At the DFT (PBEsol) level, InAl3N4 [Pm] shows a computed band gap of 2.07 eV.
According to hybrid DFT (HSE06), ordered Ga0.6Al0.4As [I-4m2, tetragonal] (+3% uniaxial strain along [100]) (remark: doubtful: the k-mesh, or the interpolation on it, may be too coarse) has a computed band gap of 1.58 eV. As measured, Ga0.6Al0.4As (alloy, F-43m) has a band gap of 1.92 eV (film, 296 K, band-edge photoluminescence peak energy, composition by AES).
At the mBJ level, K4WO5 [I4, tetragonal] (-1% biaxial strain in the (110) plane) shows a computed band gap of 5.04 eV.
At the hybrid DFT (HSE06) level, Hf2TaTiO8 [C222, orthorhombic] shows a computed band gap of 2.11 eV.
At the hybrid DFT (HSE06) level, Pt8SbP2 [C2/m, monoclinic] shows a computed band gap of 0.00 eV.
According to TASK, fluorosilane [P2_1/c, monoclinic] has a computed band gap of 8.75 eV.
According to M06-HF, ordered Hg0.6Zn0.4Te [Cm, monoclinic] has a computed band gap of 5.47 eV.
At the hybrid DFT (HSE06) level, In3Al3P4As2 [P3m1, trigonal] shows a computed band gap of 1.77 eV.
At the MGGAC level, AtIBr2 [Cmc2_1, orthorhombic] (at 2 GPa) shows a computed band gap of 0.91 eV.
According to DFT (PBEsol), NbNi2Al [P4/mmm] (on the lattice of NbPd2Al) has a computed band gap of 0.00 eV. Experimentally, unstrained NbNi2Al (Fm-3m) has a band gap of 0 eV (a metal, no gap).
At the hybrid DFT (HSE06) level, Hf4MoGa [P4/mcc] (on the lattice of Hf4FeGa) shows a computed band gap of 0.00 eV.
At the mTASK level, L12-ordered CoPt3 (-1% biaxial strain in the (110) plane) shows a computed band gap of 0.00 eV.
According to rev-vdW-DF2, MoSn2S5Se [Cm, monoclinic] has a computed band gap of 0.00 eV.
According to hybrid DFT (HSE06), monoclinic gallium(III) sulfide [Cc, monoclinic] (+1.2% biaxial strain in the (001) plane) has a computed band gap of 2.97 eV. When unstrained Ga2S3 (α, monoclinic, Cc) is measured, the optical gap is 3.44 eV.
At the DFT (PBEsol) level, scandium(III) telluride [R-3c, rhombohedral] (remark: doubtful: the gap is so narrow that the bands may be crossed or inverted) shows a computed band gap of 0.14 eV.
At the LAK level, Pb3S2Te [C2/m] (Immm order) shows a computed band gap of 0.78 eV.
According to rev-vdW-DF2, LiCdI3 [C2/m, monoclinic] has a computed band gap of 2.31 eV.
According to DFT (LDA), Sn2GeZnS4 [Pm] has a computed band gap of 0.71 eV.
According to DD-RSH-CAM, orthorhombic magnesium silicon nitride (-0.8% uniaxial strain along [001]) has a computed band gap of 6.46 eV. Experiment gives unstrained MgSiN2 (wurtzite-type superstructure, orthorhombic, Pna21) a band gap of 5.6 eV (powder, X-ray absorption and emission spectroscopy).
At the TASK level, indium monosulfide [Pnnm, orthorhombic] (+0.5% uniaxial strain along [001]) shows a computed band gap of 2.66 eV. In the lab, unstrained InS (Pnnm) shows a band gap of 1.9 eV (single crystal, 300 K, optical measurements).
At the BLYP level, NaLi2WF6 [R-3, rhombohedral] (remark: doubtful: a missing or small moment may come from starting with too little spin, or none) shows a computed band gap of 0.00 eV.
According to hybrid DFT (HSE06), Pd5ZnSb [P4/mmm, tetragonal] has a computed band gap of 0.00 eV.
At the HSE06+D3(BJ) level, AlTeF [P-1, triclinic] shows a computed band gap of 2.68 eV.
At the M06-HF level, CuAg3Hg2Si2S8 [P1, triclinic] (at 0.5 GPa) shows a computed band gap of 7.01 eV.